{"formula": "rhombohedral Mo₂Si₅C₇", "sg": "R3m", "case": "ε_biax = +3% in the (0001) plane, all other strains zero", "xc": "GFN1-xTB (tight binding)", "calculated band gap [eV]": 0.00}
{"formula": "orthorhombic ZrGe₂O₆", "sg": "C222", "case": "same cell size and shape as TiGe₂O₆", "xc": "DFT-r2SCAN", "mean electron effective mass [electron masses]": 0.64}
{"formula": "WTiO4", "sg": "I-4m2", "case": "at 20 GPa", "xc": "MACE-MPA-0 (machine-learned potential)", "volume [Å³ per atom]": 11.0}
{"formula": "hexagonal GaS", "sg": "P6₃mc", "case": "same cell size and shape as GaSe", "xc": "GLLB-SC", "calculated band gap [eV]": 1.79, "lab value": "unstrained GaS (beta polytype, hexagonal, P63/mmc): band gap 2.59 eV (77 K)"}